C40 TaSi2 (space group P6222) by RPBE → lattice constant a 4.8282 Å, lattice constant c 6.6267 Å; vs measured: a = 4.784, c = 6.568 Å
layered hexagonal (held flat) AlN with In on 33.3% of the cation sites, clamped to the wurtzite phase's (0001) plane at -2% biaxial strain, one quasi-random Al32In16N48 cell by PBEsol (remark: not checked against measurements) → lattice constant a 3.181 Å, lattice constant c 5.344 Å
rock salt AlN with Cr on 33.3% of the cation sites, stress-free, one quasi-random Al32Cr16N48 cell by LDA (remark: not checked against measurements; an electronic state is unsure) → lattice constant a 4.023 Å
perovskite-phase SrTiO3 with Ca occupying 6 of the Sr sites in 8 formula units, stress-free crystal modeled by one SQS with P42mc symmetry, pseudocubic lattice constants a ≤ b ≤ c by r²SCAN+rVV10 (remark: not checked against measurements) → lattice constant a 3.824 Å, lattice constant b 3.824 Å, lattice constant c 3.876 Å, volume per formula unit 56.67 Å³
TiO2 (anatase, 16 f.u.) with Ti partially replaced by 2 Sc and 1 Mo, lowest-energy configuration found, relaxed to zero stress, space group P-4m2, parent anatase axes with a ≤ b by r²SCAN+rVV10 (remark: not checked against measurements) → lattice constant a 3.796 Å, lattice constant b 3.796 Å, lattice constant c 9.673 Å, volume per formula unit 34.85 Å³
LaOs4B4 (space group P4_2/n, No. 86) by r2SCAN → lattice constant a 7.640 Å, lattice constant c 3.985 Å; vs measured: a = 7.611, c = 3.998 Å (NdCo4B4 type, X-ray diffraction)
zinc- and silicon-codoped wurtzite GaN, with 8.33% and 8.33% of cation sites occupied, respectively, (0001) film, biaxial strain ε = +2%, one quasi-random cation arrangement in a Ga40Zn4Si4N48 cell by r²SCAN+rVV10 (remark: not checked against measurements) → lattice constant a 3.225 Å, lattice constant c 5.106 Å
layered hexagonal (held flat) AlN with In on 16.7% of the cation sites, clamped to the wurtzite phase's (0001) plane at -3% biaxial strain, one quasi-random Al40In8N48 cell by PBEsol (remark: not checked against measurements) → lattice constant a 3.083 Å, lattice constant c 5.488 Å
CaPtGa (space group Pnma, No. 62), lattice constants ordered as b < a < c by r2SCAN → lattice constant a 7.116 Å, lattice constant b 4.409 Å, lattice constant c 7.575 Å; vs measured: a = 7.184, b = 4.429, c = 7.595 Å (diffraction, on the paper's own axes)
polar orthorhombic (Pca21) HfO2 with Ti on 12.5% of the cation sites, (001) film, biaxial strain ε = 0%, one quasi-random cation arrangement in a Hf28Ti4O64 cell by r²SCAN+rVV10 (remark: not checked against measurements) → lattice constant a 5.212 Å, lattice constant b 4.978 Å, lattice constant c 5.017 Å
rock-salt AlN doped with 41.7 at.% Lu (cation basis), stress-free, Al28Lu20N48 SQS supercell, one configuration by r2SCAN (remark: not checked against measurements) → lattice constant a 4.420 Å
layered hexagonal (held flat) Zn0.67Mg0.33O with Na on 4.17% of the cation sites and compensating vacancies on 2.08% of the O sites, stress-free, one quasi-random Zn30Mg16Na2O47 cell by r2SCAN (remark: not checked against measurements) → lattice constant a 3.469 Å, lattice constant c 4.337 Å
polar o-ZrO2 with 6.25% of the cations replaced by La and 1.56% of the O sites left vacant as compensation, (111) film, biaxial strain ε = -1%, one quasi-random cation arrangement in a Zr30La2O63 cell by r2SCAN (remark: not checked against measurements) → lattice constant a 5.291 Å, lattice constant b 5.082 Å, lattice constant c 5.136 Å
Pt2Si (space group I4/mmm) by r2SCAN → lattice constant a 3.943 Å, lattice constant c 5.959 Å; vs measured: a = 3.933, c = 5.91 Å (tetragonal)
Ga0.75Sc0.25N (wurtzite), B content 4.17% of cation sites, stress-free, Ga34Sc12B2N48 SQS supercell, one configuration by HSE06 (remark: not checked against measurements) → lattice constant a 3.248 Å, lattice constant c 5.152 Å
strontium- and silicon-codoped wurtzite AlN, with 12.5% and 12.5% of cation sites occupied, respectively, stress-free, Al36Sr6Si6N48 SQS supercell, one configuration by HSE06 (remark: not checked against measurements) → lattice constant a 3.188 Å, lattice constant c 5.105 Å